beta-GdH2: theory against experiment

Volume
- calculated, DFT-r2SCAN: 12.31 Å³/atom
- calculated, DFT-PBE: 12.4 Å³/atom
- lab: 12.43 Å³/atom (diffraction)

Density
- calculated, DFT-r2SCAN: 7.16 g/cm³
- calculated, DFT-PBE: 7.11 g/cm³
- lab: 7.08 g/cm³

Formation energy
- calculated, DFT-PBE: -0.668 eV/atom
- calculated, DFT-r2SCAN: -0.742 eV/atom
- lab: -47.59 kcal/mol, or -0.6879 eV/atom (formation enthalpy, dissociation pressure)
- lab: -45.5 kcal/mol, or -0.658 eV/atom (formation enthalpy, 298 K)
- lab: -196.2 kJ/mol, or -0.6778 eV/atom (formation enthalpy, single crystal, 298 K)
- lab: -196 kJ/mol, or -0.677 eV/atom (formation enthalpy)